DFT results

ordered In$_{0.5}$Ga$_{0.5}$Sb$_{0.5}$As$_{0.5}$ [Cm, no. 8]; DFT (r2SCAN); mean atomic volume 28.8 Å^3/atom
tetragonal TiBaO$_3$ [P4mm, no. 99], biaxial ε$_∥$ = -1.5%, (100) plane; DFT (PBE); mean atomic volume 13.1 Å^3/atom; vs lab value: unstrained TiBaO3 (P4mm): volume 12.86 Å³/atom (diffraction)
TiBaTe$_3$ [P6$_3$/mmc, no. 194]; DFT (PBE); mean atomic volume 32.4 Å^3/atom
ZnMnTe$_2$ [Cm, no. 8], biaxial ε$_∥$ = +1.5%, (010) plane; DFT (PBE); mean atomic volume 30.5 Å^3/atom
MoHfNa$_2$O$_6$ [R3, no. 146], +0.5% [1$\bar{1}$00] uniaxial strain; PET-OMat-S (machine-learned potential); mean atomic volume 12.3 Å^3/atom
ordered Ti$_{0.5}$Zr$_{0.5}$O$_2$ [I4$_1$/a, no. 88]; PW91; mean atomic volume 11.0 Å^3/atom
MgCdSnGeO6 [R3], +1.5% biaxial strain in the (0001) plane; PET-OMat-S (machine-learned potential); mean atomic volume 11.6 Å^3/atom
LaOCl [P4/nmm]; DFT (PBE); mean atomic volume 20.0 Å^3/atom; vs lab value: volume 19.46 Å³/atom (diffraction)